Calculated properties

According to PBEsol, In2NAs in R3m has an atomic volume of 21.3 Å^3/atom. At the r²SCAN+rVV10+SOC level, SnSi4C5 in R3m shows an atomic volume of 11.4 Å^3/atom. According to r2SCAN, AlIn2GaP4 in Pm has an atomic volume of 22.9 Å^3/atom. At the PBEsol level, PtIr3 in Pmmn, no. 59 shows an atomic volume of 14.3 Å^3/atom. According to PET-OMAD-S (machine-learned potential), Se in Pm-3m, no. 221 has an atomic volume of 21.6 Å^3/atom. When Se (P21/c) is measured, the volume is 28.47 Å³/atom (173 K, diffraction). According to rev-vdW-DF2, PtPdSe2S2 in Pc has an atomic volume of 21.1 Å^3/atom. At the GFN1-xTB (tight binding) level, Al7P3Sb2As2 in P1, no. 1 shows an atomic volume of 22.2 Å^3/atom. According to PET-OMat-S (machine-learned potential), rock-salt BaS in Fm-3m has an atomic volume of 33.7 Å^3/atom. Measurements on BaS (Fm-3m) find a volume of 32.58 Å³/atom (diffraction). According to r2SCAN, ordered NaTa0.5Nb0.5O3 in Fm-3m, no. 225 has an atomic volume of 12.3 Å^3/atom. At the PBE level, BeGePAs in R3m, no. 160 shows an atomic volume of 19.0 Å^3/atom. At the PBE level, Pd2NiTaTi2Ge3 in Amm2, no. 38 shows an atomic volume of 15.4 Å^3/atom. According to rev-vdW-DF2, ordered Hf0.5Zr0.25Ti0.25Cl4 in P1, no. 1 has an atomic volume of 26.3 Å^3/atom. According to PBEsol, ordered In0.5Ga0.5AlSe2.5S0.5 in Pm, no. 6 has an atomic volume of 25.3 Å^3/atom. At the PBE+D3(BJ) level, SnTiS4 in P2/m, no. 10 shows an atomic volume of 20.5 Å^3/atom. According to PBEsol, GaScIn2O6 in R3, no. 146 has an atomic volume of 11.6 Å^3/atom. At the PBE level, BiFeI in Pmn2_1, no. 31 (remark: doubtful) shows an atomic volume of 27.0 Å^3/atom.